Calculated properties

According to DFT-PBEsol, the (010) facet of zirconium titanium nitride ZrTi2N3 in Immm, #71 (4.4 Å slab) has a density of states within about 0.2 eV of the Fermi level of 0.454 states/eV per atom.
According to DFT-PBEsol, CrFeB2 in Pmc21 has a density of states within about 0.2 eV of the Fermi level of 0.741 states/eV per atom, a spin polarisation near the Fermi level of -10.60 % and a largest spin moment on one atom of 1.409 μB.
At the DFT-PBE level, the (100) facet of AuCu2Sn intermetallic in Ama2, #40 (4.3 Å slab) shows a density of states within about 0.2 eV of the Fermi level of 0.408 states/eV per atom.
At the DFT (LDA) level, a film with its surfaces parallel to the (001) planes of manganese telluride MnTe2 (~8 Å thick) shows a density of states within about 0.2 eV of the Fermi level of 0.417 states/eV per atom, a spin polarisation near the Fermi level of 67.90 % and a largest spin moment on one atom of 3.764 μB.
According to DFT-PBE, the Pd2GeSi(001) surface in P21, #4 (10.7 Å slab) (remark: doubtful: the cells may differ in a second way, such as a distortion that only some of them made, so their differences needn't come from the stated change) has a density of states within about 0.2 eV of the Fermi level of 0.291 states/eV per atom.
At the DFT-r2SCAN level, Nb2ZrCN2 in Immm, #71 shows a density of states within about 0.2 eV of the Fermi level of 0.326 states/eV per atom.
At the vdW-DF-cx level, the (001) facet of CoPtNi intermetallic in P2/m, #10 (12.8 Å slab) shows a density of states within about 0.2 eV of the Fermi level of 1.288 states/eV per atom, a spin polarisation near the Fermi level of -68.21 % and a largest spin moment on one atom of 1.855 μB.
According to DFT-PBE, the (010) surface of BaZrFe4P4 in C2/m (7.7 Å film) (remark: doubtful) has a density of states within about 0.2 eV of the Fermi level of 0.853 states/eV per atom.
At the DFT-PBEsol level, the (110) facet of indium lithium oxide InLiO in P4/mmm, #123 (8.6 Å slab) shows a density of states within about 0.2 eV of the Fermi level of 0.167 states/eV per atom.
At the DFT-PBE level, the tetragonal WSi2(110) surface (6.9 Å slab) shows a density of states within about 0.2 eV of the Fermi level of 0.717 states/eV per atom.
At the PW91 level, a film with its surfaces parallel to the (0001) planes of Mn3Ir intermetallic (~8 Å thick) shows a density of states within about 0.2 eV of the Fermi level of 1.198 states/eV per atom.
According to DFT-PBEsol, the (110) surface of Ga2Cu in Fm-3m (8.1 Å film) has a density of states within about 0.2 eV of the Fermi level of 0.400 states/eV per atom.
According to DFT-r2SCAN, the (010) facet of NiAuSn8 intermetallic in C222, #21 (17.1 Å slab) has a density of states within about 0.2 eV of the Fermi level of 0.402 states/eV per atom.
According to PW91, Ni3Fe in Pmmn has a density of states within about 0.2 eV of the Fermi level of 0.837 states/eV per atom, a spin polarisation near the Fermi level of -62.79 % and a largest spin moment on one atom of 2.726 μB. When Ni3Fe (Pm-3m) is measured, the ordered moment is 2.75 μB (for Fe, neutron diffraction).
According to DFT-PBEsol, the (010) surface of Ta3Nb in Cmmm (7.1 Å film) has a density of states within about 0.2 eV of the Fermi level of 1.347 states/eV per atom.
At the DFT-PBE level, the (110) facet of Li3In intermetallic in Fm-3m, #225 (7.0 Å slab) (remark: doubtful) shows a density of states within about 0.2 eV of the Fermi level of 0.435 states/eV per atom.
At the DFT (LDA) level, the FeB-type TiSi(100) surface in Pnma, #62 (16.3 Å slab) shows a density of states within about 0.2 eV of the Fermi level of 0.541 states/eV per atom.
According to WC, the cobalt nickel silicide CoNiSi4 in R-3m, #166 has a density of states within about 0.2 eV of the Fermi level of 0.172 states/eV per atom.
At the DFT-PBE level, the (10-10) surface of Ta2N in P-31m (18.2 Å film) shows a density of states within about 0.2 eV of the Fermi level of 0.501 states/eV per atom.
According to DFT-PBE, the (100) facet of molybdenum phosphide MoP2 in C2/m, #12 (14.9 Å slab) has a density of states within about 0.2 eV of the Fermi level of 0.354 states/eV per atom.
According to DFT-PBE, the PdCoGeSi(110) surface in P4mm, #99 (4.6 Å slab) has a density of states within about 0.2 eV of the Fermi level of 0.857 states/eV per atom.
According to DFT-PBEsol, the rutile WO2(001) surface in P42/mnm, #136 (9.3 Å slab) has a density of states within about 0.2 eV of the Fermi level of 0.313 states/eV per atom.
According to DFT-PBE, NiAgCu2 intermetallic in P21/m, #11 has a density of states within about 0.2 eV of the Fermi level of 0.526 states/eV per atom.
At the DFT (LDA) level, the (100) facet of thorium platinum silicide ThPt2Si2 in P4/nmm, #129 (4.3 Å slab) shows a density of states within about 0.2 eV of the Fermi level of 0.741 states/eV per atom.